We ran PBEsol+DMFT on an isolated sheet of monoclinic Hf2VS4Se2 [C2/m] (2L) and found that its largest lasting magnetic moment of any d shell in the paramagnetic regime is 1.161 μ_B, its instantaneous d-shell moment (maximum over sites) is 1.929 μ_B and its mass enhancement factor is 2.443.
We ran rVV10 on an isolated sheet of 4H-AgI (4L) and found that its theoretical lowest direct band-gap energy E_dir is 1.317 eV. Experiment gives bulk AgI (wurtzite, P63mc) a band gap of 2.8 eV (300 K).
We ran LDA on monoclinic HfTiZr4N2 [C2/m] and found that its theoretical E_gap is 0.0 eV.
We ran PBEsol on rock-salt SnSe [Fm-3m] and found that its lattice parameter along the a axis is 5.942 Å, its theoretical density is 6.260 g/cm³, its avg. NN distance rNN is 2.971 Å and its shortest interatomic distance is 2.971 Å. Experimentally, it has a = 6.02 Å (halite, 298 K). Experimentally, SnSe (orthorhombic distorted rock salt, Pnma) has a density of 6.18 g/cm³ (300 K).
When a Ti substitutional on Pb (Ti_Pb) in tetragonal PbSe2 [I4/mcm] (1 out of 8) is calculated with SevenNet-0 (machine-learned potential), the substitutional energy is -1.4 eV.
We ran r2SCAN+D3(BJ) on a neutral Al antisite on the P site (Al_P) (next to 4 Al) in monoclinic In2Al3P2As3 [Cm] (supercell size: 30 atoms, reference: pure elements) (remark: doubtful: it includes the strain energy of another functional's geometry) and found that its formation energy is 4.1 eV.
When a (001) film of Fe2PdNi6 (about 7 Å thick (on the ordered crystal's own axes), with Co for the outermost Ni) is calculated with PBEsol, the WF is 4.4 eV.
When Bi substituting for Mg in Mg2AgInS4 [I-42m] (1 in 10) is calculated with rMS-RPBEl (remark: doubtful: the moment doesn't fit the electron count, so bands are partly filled on this k-mesh), the theoretical largest energy gap near the Fermi level is 1.977 eV and the theoretical gap between the highest occupied and lowest unoccupied levels is 0.000 eV.
When the (10-10) hexagonal GdAuSn surface [P63mc] (d_slab = 4.0 Å) is calculated with HSE06, the theoretical E_gap is 0.0 eV.
We ran r²SCAN on a neutral Sb-on-As antisite in Y6As2SbBi3 [P-1] (36-atom cell, from the pure elements) and found that its formation energy is 0.8 eV.
When a (010) surface slab of Pd6Cu5Ge (thickness ≈ 13 Å, indices referred to the ordered cell) is calculated with r²SCAN, the WF is 4.8 eV.
We ran optB86b-vdW on the (11-20) rhombohedral PbSnPo2 surface [R-3m] (d_slab = 9.2 Å) (remark: doubtful: it includes the strain energy of another functional's geometry) and found that its surface energy is 0.4 J m-2.
We ran HSE06 on the (110) surface of Sc2RuCo [Fm-3m] (11.0 Å film) and found that its WF is 3.8 eV.
When a Ga substitutional on B (Ga_B) in trigonal Ba2BO3Br [P-3m1] (1 out of 6) is calculated with HSE06, the theoretical largest energy gap near the Fermi level is 4.748 eV and the theoretical gap between the highest occupied and lowest unoccupied levels is 4.748 eV.
We ran HSE06 on a Ga substitutional on Sn (Ga_Sn) in hexagonal Zr5AgSn3 [P63/mcm] (with 16.7% gallium) and found that its density of states N(E) averaged over approximately EF ± 0.4 eV is 0.505 states/eV per atom.
We ran HSE06 on the (11-20) rhombohedral Na2Li2CaBi2 surface [R-3m] (d_slab = 9.9 Å) and found that its theoretical lowest direct band-gap energy E_dir is 1.003 eV.
We ran MACE-MPA-0 (machine-learned potential) on Co2CuSn4 [R-3m] and found that its minimum optical phonon frequency ω_min at the Γ point (imaginary modes negative) is 70.65 1/cm.
We ran HSE06 on a Cr substitutional on Ag (Cr_Ag) in tetragonal Ag2ZnSnS4 [I-42m] (with 25% chromium) and found that its theoretical gap between the highest occupied and lowest unoccupied levels is 0.105 eV, its net spin magnetization integrated over the cell is 4.998 μ_B and its maximum atom-resolved spin moment is 4.051 μ_B.
When the (001) surface of Ta2Nb9 [C2/m] (6.2 Å film) is calculated with HSEsol, the density of states N(E) averaged over approximately EF ± 0.2 eV is 0.728 states/eV per atom.
When hexagonal Co4Fe3Ni [P-6m2] is calculated with SevenNet-l3i5 (machine-learned potential), the single-crystal elastic constant C44 is 71.12 GPa, the highest phonon frequency at q = 0 for the cell used in the calculation is 314.6 1/cm, the polycrystalline Poisson's ratio ν (Hill average) is 0.335, the longitudinal sound velocity vl (polycrystalline) is 5.669 km/s, the aggregate shear-wave velocity VS is 2.824 km/s and the elastic Debye temperature θD is 420.8 K.
When trigonal Zn6TeS5 [P31m] is calculated with LDA, the hole conductivity effective mass (directional harmonic mean) is 0.381 mₑ.
When a neutral Se vacancy (site 3 of 3) in Cd3Hg2Se5 [Cm] (30-atom cell) is calculated with HSE06, the avg. 1NN radial relaxation around the defect (+ outward, − inward) is -0.140 Å and the largest host-atom relaxation distance is 0.828 Å.
When the (001) orthorhombic ZrAg4 surface [Immm] (d_slab = 21.8 Å) is calculated with vdW-DF-cx (remark: doubtful: it includes the strain energy of another functional's geometry), the surface energy is 1.3 J m-2.
When tetragonal Ni5Ga2Si [I4/mmm] is calculated with SevenNet-0 (machine-learned potential), the single-crystal elastic constant C44 is 68.41 GPa, the polycrystalline Poisson's ratio ν (Hill average) is 0.402, the longitudinal sound velocity vl (polycrystalline) is 5.529 km/s, the aggregate shear-wave velocity VS is 2.235 km/s and the elastic Debye temperature θD is 332.9 K.
We ran r²SCAN on a Fe substitutional on Cu (Fe_Cu) in rhombohedral Mg3Y2Cu [R-3m] (1 out of 4) (remark: doubtful) and found that its net spin magnetization integrated over the cell is 2.685 μ_B.
When an isolated sheet of rhombohedral InS [R-3m] (layer count 1) is calculated with r2SCAN+D3(BJ)-ATM+SOC, the theoretical E_gap is 2.2 eV. In experiments on bulk InS (orthorhombic, Pnnm), the band gap is 1.9 eV.
We ran HSE06 on rhombohedral Sr3Ca5 [R-3m] and found that its density of states N(E) averaged over approximately EF ± 0.2 eV is 0.957 states/eV per atom.
We ran PBEsol on Ti3TaMo8 [Immm] and found that its density of states N(E) averaged over approximately EF ± 0.4 eV is 0.748 states/eV per atom, its modulus of rigidity (Hill average) is 99.35 GPa, its Hill-averaged Young's modulus is 259.4 GPa, its polycrystalline Poisson's ratio ν (Hill average) is 0.305, its longitudinal sound velocity vl (polycrystalline) is 6.029 km/s and its aggregate shear-wave velocity VS is 3.191 km/s.
We ran r²SCAN on a vanadium substitutional on Ti (site 1 of 2) in hexagonal BaTiO3 (1 out of 6) and found that its lattice parameter along the a axis is 5.719 Å, its c lattice constant is 13.89 Å and its atomic volume change ΔΩ/Ω0 is -0.723 %.
We ran PBEsol on a neutral Ge antisite on the Ni site (Ge_Ni) in rhombohedral NiIn2GeO6 [R3] (supercell size: 40 atoms, reference: pure elements) and found that its formation energy is 0.1 eV.
We ran HSE06 on α-V2O5 (remark: doubtful: it relaxed to a cell whose proportions differ from the given one's by over 8%) and found that its volume is 14 Å³/atom. When it is measured, the volume is 12.91 Å³/atom (diffraction).
We ran r²SCAN on monoclinic Cd4HgSeTe4 [Cm] and found that its volume is 34 Å³/atom.